Q: What does PBE+D3(BJ) give for cadmium tin magnesium oxide (CdSn3Mg2O6) in P4mm?
A: The effective mass of electrons is 0.75 m_0.

Task: estimate the PET-OMat-S (machine-learned potential) result for Mg2Cd2Se3Te in Cm.
Answer: atomic volume 30.0 Å³/atom

Q: What does PET-OMat-S (machine-learned potential) give for Cs2SnClI5 in I4mm?
A: The formation enthalpy is -1.16 eV atom⁻¹.

Task: estimate the DFT-PBEsol result for lead strontium hafnium oxide (PbSrHf2O6) in Fm-3m (remark: doubtful).
Answer: hole conductivity effective mass (directional harmonic mean) 1.448 m_0

Q: What does GFN1-xTB (tight binding) give for Bi6Te5Se in P3m1 (remark: without LO-TO splitting)?
A: The maximum zone-center phonon frequency (no LO-TO splitting) is 205 cm-1.

Task: estimate the DFT-PBEsol result for GeSi2N4 in Pm.
Answer: atomic volume 11.1 Å³/atom

Task: estimate the SevenNet-l3i5 (machine-learned potential) result for titanium chromium antimonide (TiCrSb2) in P-3m1.
Answer: formation enthalpy -0.24 eV atom⁻¹

Task: estimate the DFT (LDA) result for GeSi2O6 in C2 (+2.4% [001] uniaxial strain).
Answer: effective mass of electrons 0.52 m_0

Q: What does DFT-PBEsol give for Zr3Ge3N8 in C2 ((100)-plane biaxial strain: +1%)?
A: The hole conductivity effective mass (directional harmonic mean) is 0.940 m_0, the energy difference ΔE with respect to the unstrained lattice is 1.140 meV atom⁻¹ and the average in-plane stress (σxx + σyy)/2 (tensile > 0) is 1.538 GPa.

Q: What does DFT-PBE give for Heusler MnFe2Si (+2.4% [111] uniaxial strain)?
A: The total magnetic moment per atom is 0.75 Bohr magnetons per atom.
In experiments on unstrained MnFe2Si (Fm-3m), the saturation moment per atom is 0.4625 μB (2 K, spontaneous magnetization).

Q: What does DFT-r2SCAN give for ordered Ga0.5Al0.5P in Cm (Cm-type order, 50% pairs of dissimilar atoms)?
A: The volumetric mass density is 3.233 g cm⁻³, the mean nearest-neighbor separation is 2.361 Å, the unit-cell parameter a is 14.33 Å, the cell length b is 3.853 Å, the length of lattice vector c is 9.204 Å and the interaxial angle β in the conventional cell is 105.8 °.

Task: estimate the GW (G₀W₀@PBEsol) result for InGaAl2N4 in P3m1.
Answer: calculated electronic band gap 2.33 eV